r²SCAN+rVV10 predicts that bromotrifluoromethane in #36 has a volume per atom of 16.8 Å³/atom. In experiments on CBrF3 (P21/c), the volume is 17.63 Å³/atom (2 K, diffraction).
DFT-r2SCAN gives CaEuIn in #62 a volume per atom of 33.1 Å³/atom.
DFT-r2SCAN predicts that La$_6$ZnSi$_2$ in #71 has a volume per atom of 30.4 Å³/atom.
DFT-r2SCAN predicts that Bi$_5$TiNbWO$_{15}$ in #9 has a volume per atom of 13.6 Å³/atom.
DFT-r2SCAN predicts that SmRhH$_3$ in #63 has a volume per atom of 10.6 Å³/atom.
r²SCAN+rVV10 predicts that In$_2$BiTe in #166 has a volume per atom of 29.8 Å³/atom.
DFT-r2SCAN predicts that Y3Se2 in R-3m has a volume per atom of 26.6 Å³/atom.
HSEsol predicts that Ag2HgSnSeS3 in Cm has a volume per atom of 24.6 Å³/atom.